IBrCl2 (Cm) | rVV10 (remark: doubtful: the cell and its end members may not have kept one structure) | mixing enthalpy with respect to Cm ICl and Cm BrCl: 1.690 meV per atom
cubic Al2RuPd (Fm-3m) | HSE06 hybrid DFT (remark: without LO-TO splitting) | top zone-centre optical mode: 326 cm⁻¹
CoNi2Cu (R-3m) | rev-vdW-DF2 (remark: doubtful: it includes the strain energy of another functional's geometry) | ΔH_f: 0.02 eV/atom
monoclinic ordered In0.6Al0.4As0.6P0.4 (Cm) | DFT (PBEsol) | V/N: 24.8 Å³/atom
LiHfIrGe (F-43m) | r2SCAN meta-GGA | lowest Γ-point phonon frequency excluding acoustic modes (imaginary reported as negative): 161.3 cm⁻¹ | average electronic part of the relative permittivity: 15.49 | long-wavelength index of refraction (isotropic average): 3.935 | refractive index difference n_e − n_o: 0.000
Sn2Pb2S3Se (Pmmm) | DFT-LDA | ΔH_f: -0.55 eV/atom
Na2Au2Se3S (Amm2) | optB88-vdW (remark: doubtful: it includes the strain energy of another functional's geometry) | ΔH_f: -0.50 eV/atom
monoclinic InAl3Ga3P4Sb3 (Cm), under biaxial strain of -3% in the (001) plane | SevenNet-0+D3(BJ) (machine-learned potential) | lowest Γ-point phonon frequency excluding acoustic modes (imaginary reported as negative): 24.01 cm⁻¹
rhombohedral MnAlH6 (R-3) | DFT (PBEsol) | N(E) within ~0.2 eV of E_F: 0.433 states/eV per atom | spin polarization around the Fermi energy: -83.04 % | Voigt–Reuss–Hill shear modulus: 18.61 GPa | Young's modulus (Voigt–Reuss–Hill average): 47.44 GPa | C11: 49.38 GPa | C12: 26.17 GPa
Ga5P2As3 (I-4m2) | r2SCAN+D3(BJ) | V/N: 21.4 Å³/atom
monoclinic V2Al3 (C2/m) | SevenNet-l3i5 (machine-learned potential) (remark: doubtful: it relaxed to a cell whose proportions differ from the given one's by over 8%) | V/N: 14.3 Å³/atom
MgTiIrGa (F-43m) | r2SCAN meta-GGA (remark: doubtful) | average electron effective mass: 1.33 mₑ
cubic YbNi4Cd (F-43m) | rev-vdW-DF2 | N(E) within ~0.2 eV of E_F: 1.192 states/eV per atom
cubic Li8Po3Te (Pm-3m) | r2SCAN meta-GGA | ΔH_f: -1.05 eV/atom
MgCd5S3Se3 (P3m1) | DFT (PBEsol) | C13: 39.99 GPa | C33: 86.10 GPa | C44: 13.76 GPa | isotropic Poisson ratio (VRH): 0.368 | longitudinal sound velocity v_l (polycrystalline): 3.951 km s⁻¹ | S-wave velocity of the polycrystalline material: 1.807 km s⁻¹
tetragonal Ta2AgAl (I4/mmm) | HSE06 hybrid DFT | ΔH_f: 0.02 eV/atom
MgAl2O4 spinel, under biaxial strain of -2.4% in the (111) plane | DFT (PBEsol) | lowest Γ-point phonon frequency excluding acoustic modes (imaginary reported as negative): 242.6 cm⁻¹ | lattice thermal conductivity at 300 K, averaged over x, y and z: 40.60 W/m-K | in-plane (⊥ c) lattice thermal conductivity at 300 K: 40.12 W/m-K | lattice contribution to the c-axis thermal conductivity at 300 K: 41.56 W/m-K | lattice thermal conductivity (κ_xx + κ_yy + κ_zz)/3 at 300 K with one isotope per element: 41.12 W/m-K [measured: unstrained MgAl2O4 (Fd-3m): thermal conductivity 23 W/(m K) (single crystal, 303 K, digitized by NIST from a figure with several data sets), thermal conductivity 15 W/(m K) (ceramic); unstrained MgAl2O4 (spinel, Fd-3m): thermal conductivity 0.15 W/(cm K) (single crystal, 298 K)]
CoPdNi4 (P3m1), -1.2% uniaxial strain along [11-20] | EAM (force field) | lowest Γ-point phonon frequency excluding acoustic modes (imaginary reported as negative): 56.91 cm⁻¹
monoclinic SnCl4 (C2/c), under an applied pressure of 3 GPa | HSE06+D3(BJ) | lowest Γ-point phonon frequency excluding acoustic modes (imaginary reported as negative): 50.00 cm⁻¹
trigonal InAl2As2Bi (P3m1) | PBEsol+D3(BJ) | V/N: 26.6 Å³/atom
La2AsS (P4/mmm) | DFT (PBEsol) | bulk modulus K: 80 GPa
monoclinic MnCu2SnTe3Se (Cm), cell parameters taken from MgCu2SnTe3Se | DFT (PBEsol) | magnetization M: 0.57 Bohr magnetons per atom
monoclinic Rb4AuBr2Cl (P2/m) | HSE06 hybrid DFT | computed lowest direct band-gap energy E_dir: 3.990 eV
C49-TiSi2, +4.5% [001] uniaxial strain | PET-OMat-S (machine-learned potential) (remark: without LO-TO splitting) | top zone-centre optical mode: 414 cm⁻¹